LDA (VWN) gives monoclinic nickel diarsenide in C2/c (remark: doubtful: the gap is so narrow that the bands may be inverted) a conduction-band effective mass of 0.61 m0.
GW (G0W0 from PBEsol) gives 3R-tungsten disulfide a calculated bandgap of 1.3 eV. Experiment gives WS2 (R3m) an optical gap of 2.07 eV (3R).
HSE06@PBE gives monoclinic SnGeSeTe in Pm (at 1 GPa) a calculated minimum direct band gap of 0.900 eV.
PBE+D3(BJ) predicts that trigonal MoReS3Se in P3m1 has a volume per atom of 18 Å^3/atom.
LDA predicts that L12 PtCu3 (remark: without LO-TO splitting) has a highest-frequency Γ mode without LO–TO splitting of 257 cm^-1.
TPSS predicts that tetragonal Mg2Co3O5 in I-4m2 has a density of electronic states g(E) within roughly 0.2 eV on either side of the Fermi level of 0.370 states/eV per atom, a spin polarisation of the electronic states near the Fermi level of 8.42 % and a highest spin moment of any atom of 2.363 μ_B.
PBEsol gives 3C-gallium phosphide a volume per atom of 20 Å^3/atom. As measured, GaP (F-43m) has a volume of 20.24 Å³/atom (diffraction).
SevenNet-0 (machine-learned potential) predicts that rhombohedral lithium scandium tetrafluoride in R-3m has a min. optical phonon freq. at Γ (imag. as negative) of -160.2 cm^-1.
PBEsol predicts that trigonal Te in P3121 (-1.2% uniaxial strain along [1-100]) has a volume per atom of 32 Å^3/atom. In the lab, unstrained Te (P3121) shows a volume of 33.99 Å³/atom (diffraction).
PBEsol predicts that InGaNAs in R3m has a min. optical phonon freq. at Γ (imag. as negative) of 70.77 cm^-1.
LDA gives tetragonal sodium bismuth titanate in P4mm (+1% biaxial strain in the (001) plane) (remark: without LO-TO splitting) a highest-frequency Γ mode without LO–TO splitting of 797 cm^-1.
PBEsol predicts that rhombohedral HfZrCSe in R3m (-2.4% biaxial strain in the (0001) plane) has a strain perpendicular to the (0001) plane of 1.758 %.
PET-OMat-S (machine-learned potential) predicts that rhombohedral PbSi4C5 in R3m (-1.2% biaxial strain in the (0001) plane) has a min. optical phonon freq. at Γ (imag. as negative) of 68.82 cm^-1.
PBE gives cubic CsOs2O6 in Fd-3m (-1.5% biaxial strain in the (001) plane) a density of electronic states g(E) within roughly 0.4 eV on either side of the Fermi level of 0.613 states/eV per atom, an elastic strain energy of 5.534 meV/atom and an average in-plane stress (tensile positive) of -4.075 GPa.
r2SCAN gives HfGeO4 in I41/a (at 10 GPa) an a-axis length of 4.796 angstrom, a length of lattice vector c of 10.30 angstrom, a volumetric mass density of 8.835 g/cm3, an average nearest-neighbor distance of 1.817 angstrom, a minimum distance from Hf to its nearest neighbors of 2.102 angstrom and a longest Hf–neighbour distance in the first coordination sphere of 2.207 angstrom. Experimentally, HfGeO4 (scheelite, I41/a) at ambient pressure has a = 4.849 Å (X-ray diffraction).
PBEsol predicts that FeCo4 in I4/mmm (+2% uniaxial strain along [100]) has a density of electronic states g(E) within roughly 0.2 eV on either side of the Fermi level of 0.993 states/eV per atom, a spin polarisation of the electronic states near the Fermi level of -61.53 %, a highest spin moment of any atom of 2.463 μ_B, an elastic strain energy of 3.615 meV/atom and a σ_uniaxial (tensile > 0) of 5.213 GPa.